crystal	symmetry	case	functional	remark	result	observed
Hf3PtCu2	P4/mmm	-	HSE	-	formation energy -0.4 eV atom⁻¹	-
InGa<sub>2</sub>P<sub>3</sub>	I-4m2	+2.4% biaxial strain parallel to (001), zero out-of-plane strain	PET-OMat-S (machine-learned potential)	without LO-TO splitting	ω<sub>max</sub>(Γ) 327 cm^-1	-
L10 VIr	P4/mmm	-	HSE	-	atomic volume 13 Å³ per atom	volume = 14.00 Å³/atom (diffraction)
CaSb<sub>2</sub>	P2<sub>1</sub>/m	-	r²SCAN	doubtful: this method may have relaxed the cell to another structure than the given one	density of states within about 0.2 eV of the Fermi energy 0.111 states/eV per atom	-
SnO<sub>2</sub>	Pbca	-	rigid-ion Morse (force field)	-	atomic volume 12 Å³ per atom	SnO2 (P42/mnm): volume = 11.92 Å³/atom (diffraction)
Hf<sub>2</sub>AlGe<sub>2</sub>	C2/m	-	GGA-PBEsol	-	atomic volume 17 Å³ per atom	-
LiBa<sub>4</sub>B<sub>3</sub>N<sub>6</sub>	Im-3m	-	HSE	-	atomic volume 17 Å³ per atom	-
fluorite-type PtSn2	Fm-3m	-	HISS+SOC	-	atomic volume 22 Å³ per atom	volume = 22.19 Å³/atom (diffraction)
InSiTe<sub>2</sub>S	C2	-	rVV10	-	minimum optical phonon frequency ω<sub>min</sub> at the Γ point (imaginary modes negative) 30.77 cm^-1	-
Gd<sub>3</sub>CuO<sub>6</sub>	P-1	-	LDA+U	-	electron band mass 1.95 m_0	-
ScInN<sub>2</sub>	R3m	-0.5% (0001) biaxial strain	GGA-PBEsol	without LO-TO splitting	ω<sub>max</sub>(Γ) 590 cm^-1	-
In<sub>4</sub>PTe<sub>3</sub>	Pm-3m	-	PET-OMAD-S (machine-learned potential)	-	formation energy -0.2 eV atom⁻¹	-
PtCoSi	F-43m	-	r²SCAN	-	density of states within about 0.2 eV of the Fermi energy 0.444 states/eV per atom; Fermi velocity averaged over the Fermi surface 6.550 10⁵ m/s; direction-averaged ω<sub>p</sub> 6.296 eV; direction-averaged resistivity scaling figure of merit (ρ<sub>0λ</sub>) 8.823 10⁻¹⁶ Ω m²	-
AlInN<sub>2</sub>	P-4m2	-	HSE	doubtful: it includes the strain energy of another functional's geometry	AlN–InN mixing energy (F-43m endmembers as reference) 64.85 meV atom⁻¹	-
Nb<sub>5</sub>Ga	P2/m	+1.5% uniaxial deformation along [100]	r2SCAN+D3(BJ)	-	calculated E<sub>gap</sub> 0.0 eV	-
Mg2SnPbS2Se2	Cm	-2% uniaxial strain along [001]	HSE	-	calculated E<sub>gap</sub> 1.6 eV	-